Calculated properties

Mn4Pt7 (space group P-1, #2) by PBEsol (remark: not the ground state; doubtful: the average over energy may be far from the value at the Fermi level itself, and can even change the other way) -> density of states within about 0.4 eV of the Fermi level 0.893 states/eV per atom
Ag4Al3GaTe8 (space group Cm, #8), uniaxially strained by -4.5% along [001], zero transverse strain by AM05 -> density of states within about 0.4 eV of the Fermi level 0.093 states/eV per atom
Co5MoNb6 (space group Immm, #71) by r2SCAN -> density of states within about 0.4 eV of the Fermi level 0.545 states/eV per atom, spin polarisation near the Fermi level 38.96 %, largest spin moment on one atom 1.704 μB
Co8MoNb2W (space group P3m1, #156) by HSE06 (remark: doubtful: a missing or small moment may come from starting with too little spin, or none) -> density of states within about 0.4 eV of the Fermi level 0.835 states/eV per atom
Ta8SeS3 (space group I4mm), at 3 GPa by rev-vdW-DF2 -> density of states within about 0.4 eV of the Fermi level 0.524 states/eV per atom
C3Ge4Si5 (space group P3m1, #156), -0.8% (0001) biaxial strain by PBEsol -> density of states within about 0.4 eV of the Fermi level 0.176 states/eV per atom, energy relative to the unstrained cell 1.299 meV/atom, mean in-plane stress, positive in tension -1.313 GPa
Ag9NiTa2 (space group P4/mmm, #123) by PBEsol -> density of states within about 0.4 eV of the Fermi level 1.061 states/eV per atom, spin polarisation near the Fermi level 1.19 %
PdPt3Si4 (space group P-1, #2), -4.5% uniaxial deformation along [100] by vdW-DF3-opt1 -> density of states within about 0.4 eV of the Fermi level 0.262 states/eV per atom
AlC2Cr2Zr (space group P63/mmc, #194) by r²SCAN+rVV10 -> density of states within about 0.4 eV of the Fermi level 0.419 states/eV per atom, spin polarisation near the Fermi level 44.29 %, largest spin moment on one atom 1.945 μB
FeNiCo16 (space group C2/m) by HSE06 -> density of states within about 0.4 eV of the Fermi level 0.229 states/eV per atom, spin polarisation near the Fermi level -12.06 %, largest spin moment on one atom 3.344 μB
BCo2 (space group Pnma, #62) by PBEsol -> density of states within about 0.4 eV of the Fermi level 0.991 states/eV per atom, spin polarisation near the Fermi level -21.14 %, largest spin moment on one atom 0.914 μB, energy relative to the I4/mcm structure 50.24 meV/atom; vs experimental value: BCo2 (tetragonal CuAl2-type, I4/mcm): ordered moment = 0.8 μB (for Co)
Ta2NiSi3 (space group Fmmm), on the lattice of Zr2NiSi3 by vdW-DF2 -> density of states within about 0.4 eV of the Fermi level 0.627 states/eV per atom